DFT (PBEsol) gives La2O6SnSr (space group #146) (ordered, space group R3, 40% unlike pairs) (remark: doubtful: a label or description may not fit the structure that was computed) a cell volume per atom of 15.3 Å³ per atom.
PBEsol+U gives Cd2GeO4 (space group #122) a cell volume per atom of 14.4 Å³ per atom. Experiment gives Cd2GeO4 (Pnma) a volume of 13.54 Å³/atom (diffraction).
MS2 gives Ru (space group #229) a cell volume per atom of 13.8 Å³ per atom. Experiment gives Ru (P63/mmc) a volume of 13.55 Å³/atom (diffraction).
AM05 gives AgAuNiSn (space group #156) (at 10 GPa) a cell volume per atom of 15.7 Å³ per atom.
PET-OMAD-S (machine-learned potential) gives rock-salt CaO (space group Fm-3m) (-1.2% uniaxial strain along [110]) a cell volume per atom of 13.4 Å³ per atom. Measurements on unstrained CaO (Fm-3m) find a volume of 13.92 Å³/atom (300 K, diffraction).
DFT (PBEsol) gives Pd3Sn (space group #225) a cell volume per atom of 15.8 Å³ per atom. Experiment gives Pd3Sn (Pm-3m) a volume of 15.71 Å³/atom (diffraction).
HSE06 hybrid DFT gives CoCr6Nb2NiTa2 (space group #10) a cell volume per atom of 13.2 Å³ per atom.
SevenNet-0 (machine-learned potential) gives Cl6KV (space group #216) (under uniaxial strain of -1% in the [111] direction) a cell volume per atom of 30.7 Å³ per atom.
DFT (PBEsol) gives Mg3Ni4V (space group #166) a cell volume per atom of 13.1 Å³ per atom.
DFT (PBEsol) predicts that BeMnS2 (space group #122) (at 1.5 GPa) has a cell volume per atom of 16.3 Å³ per atom.
DFT (PBEsol) predicts that MgHg2Te3 (space group Cc) has a cell volume per atom of 34.2 Å³ per atom.
r²SCAN+D3(BJ) gives HfS3Te3Zr2 (space group #8) (at 3 GPa) a cell volume per atom of 24.8 Å³ per atom.
DFT (PBEsol) gives MnFe3Co2Ni2 (space group Amm2) (at 15 GPa) a cell volume per atom of 10.0 Å³ per atom.
DFT (PBEsol) predicts that CsLiO4W (space group #82) has a cell volume per atom of 21.7 Å³ per atom.
r2SCAN meta-GGA gives pyrochlore Bi2Sn2O7 (space group Fd-3m) (+1% uniaxial strain along [110]) a cell volume per atom of 13.7 Å³ per atom.
rev-vdW-DF2 predicts that PtS2F2 (space group C2/m) (at 1.5 GPa) has a cell volume per atom of 18.1 Å³ per atom.